DFT results

ZrTeSe (space group P-3m1), random alloy | r2SCAN+rVV10 | heat of formation: -1.30 eV/atom
bixbyite indium(III) oxide (space group Ia$\bar{3}$, no. 206) | DFT (r2SCAN) | heat of formation: -1.85 eV/atom; vs observed: formation enthalpy = -925.8 kJ/mol (298 K, Kubaschewski thermochemical tables)
BaSrO (Ba fraction 0.246) (space group Fm$\bar{3}$m, no. 225), disordered solid solution | DFT (r2SCAN) | heat of formation: -2.90 eV/atom
Ga$_4$TiO$_8$ (space group C2/m, no. 12) | DFT (r2SCAN) | heat of formation: -2.37 eV/atom
ZrTi2Te6 (space group P-31m) | r2SCAN+rVV10 | heat of formation: -0.89 eV/atom
AlSbSe$_4$ (space group C2/m, no. 12) | r2SCAN+rVV10 | heat of formation: -0.47 eV/atom
CdMgSe (Cd fraction 0.257) (space group F$\bar{4}$3m, no. 216), disordered solid solution | r2SCAN+rVV10 | heat of formation: -1.26 eV/atom
TiTa$_3$O$_6$ (space group R$\bar{3}$, no. 148) | r2SCAN+U | heat of formation: -2.84 eV/atom
CaV0.125Ti0.875O3 (space group Pnma), random alloy | r2SCAN+U | heat of formation: -3.39 eV/atom
Sr$_3$Ni (space group Cmcm, no. 63) | r2SCAN+rVV10 | heat of formation: 0.10 eV/atom
RbAg$_3$S$_2$ (space group C2/m, no. 12) | DFT (r2SCAN) | heat of formation: -0.49 eV/atom
Sn$_{0.619}$Si$_{0.381}$O$_2$ (space group P4$_2$/mnm, no. 136), disordered solid solution | DFT (r2SCAN) | heat of formation: -2.14 eV/atom